DFT results

C2H12F6N6Ti (space group C2/m), at 4 GPa / LDA+U / calculated bandgap energy 2.59 eV
ZnPt4Ni2Pd2 (space group Imm2) / HSE / net magnetic moment μ 0.40 μ_B/atom
Cd3PtGa3Ge2 (space group P-62m) / r2SCAN+rVV10 (remark: doubtful) / electronic DOS in a window of about ±0.2 eV centered on the Fermi energy 0.373 states/eV per atom
rhombohedral Sc<sub>4</sub>RhCu<sub>2</sub>Al (space group R-3m) / PET-OMat-S (machine-learned potential) / E<sub>form</sub> -0.51 eV per atom
rhombohedral InAl<sub>4</sub>P<sub>4</sub>Sb (space group R3m) / HSE / E<sub>form</sub> -0.52 eV per atom
hexagonal MgCu<sub>5</sub> (space group P-62m) / SCAN / electronic DOS in a window of about ±0.2 eV centered on the Fermi energy 0.286 states/eV per atom
Rb3OsS4 (space group I4/mmm) / r²SCAN / electronic DOS in a window of about ±0.2 eV centered on the Fermi energy 0.566 states/eV per atom / spin polarization P close to the Fermi level 53.19 % / maximum local spin moment 0.838 μB
Ti4C5 (space group I4/m) / optB88-vdW / electronic DOS in a window of about ±0.2 eV centered on the Fermi energy 0.372 states/eV per atom
orthorhombic CsLaCdTe<sub>3</sub> (space group Cmcm) / HSE / a-axis length 4.689 Å / unit-cell edge length b 17.22 Å / cell parameter along the c axis 12.27 Å / mass per unit volume 5.143 g cm⁻³ / mean nearest-neighbour (NN) spacing 3.086 Å / minimum first-shell distance around Cd 2.812 Å [measured: a = 4.639, b = 16.702, c = 12.168 Å (293 K, diffraction, on the paper's own axes), density 5.404 g/cm³ (orthorhombic, calculated from X-ray cell)]
PbGe2Si5 (space group Pmm2) / HSE / calculated bandgap energy 0.42 eV
WV2C (space group Cmcm) / MS-B86bl / calculated bandgap energy 0.00 eV
monoclinic Rb<sub>4</sub>Te<sub>3</sub>Se (space group Pm) / rMS-RPBEl / conduction-band effective mass 1.00 mₑ
rhombohedral CoIn<sub>2</sub>TiO<sub>6</sub> (space group R3), +1.5% equibiaxial strain in (0001) / PET-OMat-S (machine-learned potential) / atomic volume 12.1 A^3/atom
tetragonal CuAuSn (space group I4/mmm), +2% equibiaxial strain in (001) / HSE (remark: doubtful) / energy difference ΔE with respect to the unstrained lattice 6.844 meV/atom
orthorhombic carbon dioxide (space group Pbcn), -2.25% equibiaxial strain in (100) / HSE06+D3 / a-axis length 4.940 Å / unit-cell edge length b 6.274 Å / cell parameter along the c axis 5.804 Å / mass per unit volume 1.625 g cm⁻³ / mean nearest-neighbour (NN) spacing 1.162 Å / minimum first-shell distance around C 1.162 Å [measured: unstrained CO2 (solid, Pa-3): density 1.6 g/cm³]
trigonal ZnSnCl<sub>6</sub> (space group P312) / N12-SX / calculated direct band gap 2.600 eV
SrMg2Te3 (space group P-3m1) / DFT-LDA / calculated bandgap energy 1.00 eV
BeCdSiO4 (space group I-4) / SevenNet-0+D3(BJ) (machine-learned potential) / elastic constant C<sub>44</sub> 58.84 GPa / ν<sub>VRH</sub> 0.290 / polycrystalline longitudinal elastic wave velocity v<sub>l</sub> 6.244 km/s / speed of sound (shear waves, polycrystal) 3.396 km/s / θ<sub>D</sub> from the mean sound velocity 501.4 K
trigonal Ti<sub>3</sub>CoPt<sub>2</sub>Si<sub>3</sub> (space group P3m1), +2% equibiaxial strain in (0001) / GGA-PBEsol / atomic volume 16.3 A^3/atom
orthorhombic Pt<sub>3</sub>Cu<sub>5</sub> (space group Cmmm) / r2SCAN-L / E<sub>form</sub> -0.14 eV per atom
tetragonal LiZrPdIn (space group P4/nmm) / MACE-MPA-0 (machine-learned potential) / lowest zone-center optical phonon frequency (negative if imaginary) 22.23 cm-1
rhombohedral LaLuAg<sub>2</sub>O<sub>6</sub> (space group R32) / BEEF-vdW / atomic volume 13.6 A^3/atom
tetragonal Au<sub>4</sub>Cu<sub>4</sub>Ge (space group I4/mmm) / DFT-LDA / atomic volume 14.3 A^3/atom
tetragonal Zn<sub>2</sub>HgS<sub>2</sub>Te (space group I-4m2) / Stillinger-Weber (force field) / atomic volume 24.5 A^3/atom